BaLaCuTe₃ (Cmcm, #63) / r2SCAN+rVV10 / net spin moment 0.00 μ_B/atom
AgSi₁₅C₁₆ (Cm, #8) / r2SCAN / formation energy from the elements -0.08 eV per atom
Y3AsTe3 (P21/m), (001) surface / RPBE (remark: on (001), O next to Y, H to Te and Y) / RPBE energy barrier for dissociative chemisorption of H₂O(g) 0.35 eV / DFT-RPBE H₂O dissociation barrier relative to the adsorbed molecule 0.96 eV / RPBE transition-state energy for H₂O dissociation 0.348 eV / RPBE dissociative adsorption energy of H₂O (adjacent fragments) 0.18 eV
Fe₃GaAl₂ (Pmmm, #47) / r2SCAN / magnetic-moment-induced volume change ΔV/V 9.52 % / magnetic deformation ΣM 7.07 %
CaBi₂Te₄ (R3̄m, #166) / HSE06 / calculated band gap 1.25 eV
inverse spinel Zn₂SnO₄ (Imma, #74) / DD-RSH-CAM with spin-orbit coupling / calculated band gap 4.31 eV
zinc-blende CdSe (F-43m), interstitial Zn / the study of a defect (r2SCAN, against HSE06's band edges) / E_f(defect) at EF = (EV + EC)/2 for the most favorable chemical potentials 0.26 eV / ΔEf of the interstitial (EF at mid-gap, μ of the pure element) 0.09 eV
CuInGeS₄ (I4̄, #82) / r2SCAN+rVV10 / density ρ 4.25 g cm⁻³ / energy above the convex hull of competing phases 5 meV per atom / cohesive energy Ec 3.85 eV per atom; vs experimental value: CuInGeS4 (tetragonal): density 4.02 g/cm³ (directly measured density)
ordered Cd₀.₂Zn₀.₈Se (I4̄, #82) / r2SCAN / net spin moment 0.00 μ_B/atom
ordered Mg₀.₅Zn₀.₅Te₀.₅Se₀.₅ (R3m, #160) / r2SCAN+rVV10 / flatness of the Wulff construction 1.04 / sphericity of the Wulff shape 0.90
ordered CsSe₀.₅S₀.₅ (Imm2, #44) / r2SCAN / formation energy from the elements -1.12 eV per atom
BaPtAuSn₂(103) (P4/nmm, #129) / r2SCAN / E_surf 0.76 J m⁻²
NaPt₄S₈ (R3̄m, #166) / r2SCAN+rVV10 / minimum swap energy ΔE_swap over pairs of unlike atoms -0.80 eV
Ruddlesden–Popper NaSmTiO₄ (P4/nmm, #129) / r2SCAN / cell volume per atom 12.7 Å^3/atom
Al₂GeTe (I4̄2d, #122) / r2SCAN+rVV10 / formation energy from the elements -0.25 eV per atom
rhombohedral Sb2Te3 (R-3m) / QSGW / calculated band gap 0.50 eV; vs experimental value: band gap 0.3 eV (tetradymite, 298 K)
Y₄N₃ (R3̄m, #166) / r2SCAN (remark: the magnetic order is undecided) / net spin moment 0.03 μ_B/atom
TiPd₃In (P4/mmm, #123) / r2SCAN / density ρ 9.90 g cm⁻³ / energy above the convex hull of competing phases 44 meV per atom / cohesive energy Ec 4.46 eV per atom / total density of states (TDOS) at EF 0.46 per eV per atom
Ti₃NbC₂(011̄2) (R3̄m, #166) / r2SCAN / E_surf 2.03 J m⁻²
Y₂Re₃Si₅ (P4/mnc, #128) / r2SCAN / formation energy from the elements -0.63 eV per atom
SrNi₄O₈ (R3̄m, #166) / r2SCAN+U / max. atomic moment 1.68 μB / magnetisation μ0M 0.00 T / magnetic energy difference ΔE = E_other − EFM (lowest-energy other order) -3 meV per magnetic atom
Gd₇LuNb₈O₃₂ (C2, #5) / r2SCAN / cell volume per atom 12.6 Å^3/atom
HoNiCu₄ (P6̄m2, #187) / r2SCAN / cell volume per atom 14.0 Å^3/atom
cubic LaAlO₃ / r2SCAN / shear modulus G 144 GPa / Young's modulus 352 GPa
Fe3Al2 (R-3m), (02-21) surface / r2SCAN (remark: perhaps lowered by a distortion) / E_surf 1.86 J m⁻²
Ca₄B₆O₁₃ (I4̄3m, #217) / r2SCAN+U, scaled to measurement / Mn²⁺ emission energy (r2SCAN+U) 2.44 eV
K₃BiAs₆Se₁₂ (P3̄, #147) / r2SCAN+rVV10 / cell volume per atom 28.5 Å^3/atom
Zr₅Ge₃ (P6₃/mcm, #193) / r2SCAN+rVV10 / elongation ratio of the Wulff shape 1 / flatness of the Wulff construction 1.102 / Wulff area fraction of the main facet family 36 % / average surface energy of the equilibrium crystal shape 2.07 J m⁻² / energy of formation of a 5 nm nanocrystal -0.580 eV per atom / sphericity of the Wulff shape 0.96
Sr₃Hg₂Sn₃(010) (Cmcm, #63) / r2SCAN / adsorption energy of the undissociated H₂ molecule with the r²SCAN meta-GGA -0.10 eV
stannite Cu₂ZnGeSe₄ (I4̄2m, #121) / HSE06 / calculated min. direct gap 0.85 eV / calculated band gap with SOC 0.76 eV; vs experimental value: Cu2ZnGeSe4 (I-4): band gap 1.38 eV (powder, diffuse reflectance)
ScTi₄N₆ (Cmcm, #63), dilute Ag dopant / r2SCAN / Ag solution energy E_sol 2.26 eV / solution energy of Ag at the solubility limit 2.26 eV / change in crystal volume on incorporating a single silver impurity 4.2 Å³
Mn₃MoS₆ (P1̄, #2) / r2SCAN / net spin moment 0.00 μ_B/atom